Calculated properties

| Formula | Symmetry | System | Functional | Remark | Result | measured |
|---|---|---|---|---|---|---|
| Ge2 Mn2 Yb1 | #139 | - | AM05 | 4f moments left out | D(E) averaged from about 0.4 eV below to about 0.4 eV above E_F 0.629 states/eV per atom; spin polarisation near the Fermi level -19.67 %; largest local magnetic moment (spin contribution) 2.078 μ_B | ordered moment 3.03 μB (for Mn, at 10 K, by neutron diffraction, on a powder) |
| Ge4 S1 Se3 | #6 | P_S center (site 1 of 2), substitution level 1/4 | rVV10 | - | energy of substitution 1.70 eV | - |
| Ag1 F2 | #140 | (101) surface, 11.1 Å thick layer | r2SCAN-L | doubtful: the cells may differ in a second way, such as a distortion that only some of them made, so their differences needn't come from the stated change | electron work function 6.56 eV | - |
| Cu1 Te2 Zn1 | #156 | (11-20) surface, 4.1 Å thick layer | GGA-PBEsol | - | computed energy gap 0.00 eV | - |
| TiMo2 | I4/mmm | - | r²SCAN | - | length of lattice vector a 3.136 Å; lattice parameter c 9.578 Å; density ρ 8.452 g cm⁻³; average distance from each atom to its closest neighbor 2.695 Å; smallest interatomic separation 2.657 Å | - |
| Ga1 In1 Se3 | #9 | - | GGA-PBEsol | - | electron band mass 0.11 m_0 | - |
| Ag1 Al1 Se2 | #84 | (101) surface, 4.3 Å thick layer | r²SCAN | - | conduction band minimum below the vacuum level 3.30 eV | - |
| Co3 Zn1 | #187 | - | r²SCAN | - | length of lattice vector a 2.528 Å; lattice parameter c 8.195 Å; density ρ 8.866 g cm⁻³; average distance from each atom to its closest neighbor 2.463 Å; smallest interatomic separation 2.442 Å | - |
| HfTiNi2Si8 | P1 | neutral Si vacancy (site 1 of 8), 36-atom cell | r²SCAN | doubtful: a label or description may not fit the structure that was computed | D(E) averaged from about 0.4 eV below to about 0.4 eV above E_F 0.359 states/eV per atom | - |
| Ge1 Pt2 Sn1 | #59 | V_Pt⁰ center, 32-atom supercell, referenced to the pure elements | r²SCAN | - | energy of formation 1.27 eV | - |
| Bi3 In1 Sb2 Te9 | - | V_Te⁰ center (site 2 of 9) in a sheet, 30-atom supercell, referenced to the pure elements | r²SCAN | - | energy of formation 1.60 eV | - |
| Pb4GeTe5 | R-3m | (11-20) surface, 8.9 Å film | HSE | - | computed direct band gap 1.323 eV | - |
| PdNb2Se6 | C2/m | - | HSE | doubtful: it includes the strain energy of another functional's geometry | E_form -0.83 eV atom⁻¹ | - |
| Mo1 Si8 V1 W2 | #123 | Ge_Si center (next to 5 Si, 4 V and 1 W), substitution level 1/32 | PET-MAD-S 1.6 (machine-learned potential) | - | energy of substitution 0.73 eV | - |
| Ta2Si | Pnma | (100) surface, 13.4 Å film | HSE12s | doubtful: it includes the strain energy of another functional's geometry | surface energy γ 3.58 J/m2 | - |
| Sb2 Sn2 Te5 | #8 | V_Sb⁰ center (site 2 of 2), 36-atom supercell, referenced to the pure elements | BLYP | doubtful: it includes the strain energy of another functional's geometry | energy of formation -0.16 eV | - |